formula  symmetry  theory  volume per atom [Å^3/atom]  measured
BaAgSn2  Cmcm  DFT (r2SCAN)  29.9  -
C6H18I6N2Pb  P21/c  r²SCAN+rVV10  15.8  volume 16.12 Å³/atom (173 K, diffraction)
rhombohedral Na4Ce3MnSe8  R-3m  r²SCAN+rVV10  25.8  -
monoclinic KAm(NH2)4  C2/c  DFT (r2SCAN)  11.6  -